DFT results

When unstrained CdSe (hexagonal, P63mc) is measured, the band gap is 1.7 eV.
Q: What does HSE06 hybrid DFT give for wurtzite CdSe [P63mc] (+2% biaxial strain in the (10-10) plane)?
A: The computed band gap is 1.4 eV.

Q: What does OFR2 give for tetragonal Ba4SbAs [#123] (constrained to the Sr4SbAs lattice)?
A: The density of states within about 0.2 eV of the Fermi level is 0.618 states/eV per atom.

In experiments on unstrained InAs (F-43m), the volume is 27.79 Å³/atom (diffraction).
Q: What does DFT (PBEsol) give for rock salt indium(III) arsenide [#225] (-2% biaxial strain parallel to (001))?
A: The volume is 22 Å³ per atom.

Q: What does DFT (PBEsol) give for monoclinic AsTe2 [#12] ([001]–[010] shear strain: +4.5%)?
A: The energy relative to the unstrained cell is 1.811 meV/atom and the shear stress is 0.614 GPa.

Q: What does DFT (PBEsol) give for triclinic Mg4Sn3GeAs8 [#1]?
A: The hole mass (harmonic mean over directions) is 0.172 m_e, the shear modulus (Hill average) is 21.50 GPa, the Young's modulus (Hill average) is 56.65 GPa, the Poisson's ratio (Hill average) is 0.318 and the longitudinal speed of sound in a polycrystal is 4.296 km/s.

Task: estimate the r2SCAN meta-GGA result for Ge3Te4 [R-3m].
Answer: computed band gap 0.0 eV

When unstrained Sr3V2O8 (R-3m) is measured, the optical gap is 3.75 eV (powder, diffuse reflectance edge).
Task: estimate the HSE06 hybrid DFT result for Sr3V2O8 [R-3m] (+3% biaxial strain in the (10-10) plane, other dimensions held).
Answer: computed band gap 5.2 eV

Q: What does HISS+SOC give for rock-salt GaTe [Fm-3m] (-2% uniaxial strain along [111])?
A: The lowest optical phonon at the zone centre (negative if imaginary) is 54.93 cm⁻¹.

As measured, ScRh (Pm-3m) has a volume of 16.45 Å³/atom (diffraction).
Q: What does DFT (PBEsol) give for CsCl-type ScRh?
A: The volume is 16 Å³ per atom.

Task: estimate the HSE06 hybrid DFT result for tetragonal Nb-Mo-W compound NbMo2W [#123].
Answer: volume 16 Å³ per atom

Task: estimate the DFT (PBEsol) result for cubic Mg-Zn-Al compound Mg6ZnAl [#200] (remark: doubtful).
Answer: density of states within about 0.2 eV of the Fermi level 0.318 states/eV per atom

Q: What does DFT-LDA give for In2PSb [R3m]?
A: The elastic constant C33 is 104.6 GPa, the elastic constant C44 is 22.72 GPa, the Poisson's ratio (Hill average) is 0.302, the Vickers hardness (empirical estimate) is 3.871 GPa, the longitudinal speed of sound in a polycrystal is 4.081 km/s and the transverse speed of sound in a polycrystal is 2.175 km/s.